Simulation summary

Within PBEsol, rock-salt SnSe is found to have an average volume per atom of 26.2 Å3/atom. Experiment gives SnSe (Fm-3m) a volume of 27.27 Å³/atom (diffraction).
Within PBEsol, Lu3InN4 in C2/m (C2/m-type order, 46% pairs of dissimilar atoms) is found to have an average volume per atom of 13.0 Å3/atom.
Zr2TiC3 in P-3m1 was studied in PBE, where its average volume per atom equals 12.1 Å3/atom.
LuAlO3 in R3c was studied in PET-MAD-S 1.6 (machine-learned potential), where its average volume per atom equals 10.0 Å3/atom.
CdZn5S6 in P3m1 was studied in PBE+D3(BJ), where its average volume per atom equals 20.1 Å3/atom.
CsHgBr3 in Pm-3m (-2% uniaxial strain along [111]) was studied in PET-MAD-S 1.6 (machine-learned potential), where its average volume per atom equals 34.8 Å3/atom. When unstrained CsHgBr3 (Pm-3m) is measured, the volume is 38.42 Å³/atom (diffraction).
Within PET-OMAD-S+D3(BJ) (machine-learned potential), MgZn3Sn2Si2N8 in C2 (uniaxial strain ∥ [100]: +2.4%) is found to have an average volume per atom of 11.7 Å3/atom.
Within PBE, Zr4V4W3Re in C2/m (uniaxial strain ∥ [100]: +1%) is found to have an average volume per atom of 17.5 Å3/atom.
Within GFN1-xTB (tight binding), W2Mo2S7Se in Pm (uniaxial strain ∥ [010]: -1%) is found to have an average volume per atom of 17.4 Å3/atom.
InAlSb2 in P3m1 was studied in PET-MAD-S 1.6 (machine-learned potential), where its average volume per atom equals 32.1 Å3/atom.
B2 SiRu ((001) biaxial strain, ε = -1.6%) was studied in PET-OMat-S (machine-learned potential), where its average volume per atom equals 12.4 Å3/atom.
Within PBEsol, Co3Pd in Imm2 (no spin) is found to have an average volume per atom of 11.3 Å3/atom.
Within PBE, HfZrGe2O8 in I-4m2 is found to have an average volume per atom of 12.1 Å3/atom.
Within PET-OMat-S (machine-learned potential), HfRuN2 in P4/mmm is found to have an average volume per atom of 10.8 Å3/atom.
Within PET-MAD-S 1.6 (machine-learned potential), LiLa2TaO6 in P21/c is found to have an average volume per atom of 12.8 Å3/atom.
Within PET-OMAD-S (machine-learned potential), MgCd2ZnS4 in P3m1 ((0001) biaxial strain, ε = +0.5%) is found to have an average volume per atom of 22.9 Å3/atom.